Simulation summary

Compound & Space group & Case & Method & Remark & Result & lab value \\
\hline
KLaS$_{2}$ & R$\bar{3}$m, No. 166 & Bi on the La site (Bi$_{La}$), sublattice concentration 1/7 & hybrid DFT (HSE06) & - & calculated largest energy gap near the Fermi level 3.479 eV; calculated electronic gap between occupied and empty levels 3.479 eV & KLaS2 (R-3m): band gap 3.82 eV (doped, band edge in photoluminescence excitation) \\
Na$_{2}$UO$_{4}$ & Pbam, No. 55 & - & HSE03 & - & calculated largest energy gap near the Fermi level 3.558 eV; calculated electronic gap between occupied and empty levels 3.558 eV & - \\
YSc2Hf3C5N & P1 & - & PET-OMAD-S (machine-learned potential) & - & transverse elastic wave velocity in the polycrystal 3.779 km/s; θ$_{D}$^el 534.7 K & - \\
Hf2Ni4ZnGa & - & (10-10) film, about 10 Å thick, with Co for the outermost Ni & hybrid DFT (HSE06) & - & total magnetic moment per atom 0.22 μB/atom & - \\
TaMnNi$_{6}$ & P4/mmm, No. 123 & - & BEEF-vdW & - & volume 12.1 A^3/atom & - \\
V6Pd3Ni2Ag & C2/m & - & DFT (PBEsol) & - & volume 13.1 A^3/atom & - \\
Mg$_{14}$NbCu & P$\bar{6}$m2, No. 187 & neutral interstitial H atom (H$_{i}$), supercell size: 48 atoms & MS2 & - & electronic DOS in a window of about ±0.4 eV centered on the Fermi energy 0.456 states/eV per atom & - \\
Co$_{3}$Pt$_{4}$Ni$_{2}$ & - & (100) slab, ~8 Å thick, indexed on the ordered crystal's axes & DFT (r2SCAN) & - & electronic DOS in a window of about ±0.2 eV centered on the Fermi energy 0.882 states/eV per atom; degree of spin polarisation around E$_{F}$ -59.09 %; largest single-site spin moment (m$_{max}$) 2.179 μB & - \\
Ca$_{2}$Ni & Pnma, No. 62 & - & DFT-LDA & - & electronic DOS in a window of about ±0.4 eV centered on the Fermi energy 0.840 states/eV per atom & - \\
Zr$_{6}$N$_{7}$Br & R3, No. 146 & intermediate pair & rVV10 & - & calculated largest energy gap near the Fermi level 1.522 eV; calculated electronic gap between occupied and empty levels 0.041 eV & - \\
NbRu$_{6}$Al$_{5}$ & Immm, No. 71 & (001) slab, t$_{film}$ = 6.4 Å & SG4 & doubtful: it includes the strain energy of another functional's geometry & specific surface energy 2.61 J m-2 & - \\
HfNi$_{3}$ & Pmmn, No. 59 & - & DFT (PBEsol) & doubtful: the average over energy may be far from the value at the Fermi level itself, and can even change the other way & electronic DOS in a window of about ±0.4 eV centered on the Fermi energy 0.641 states/eV per atom & - \\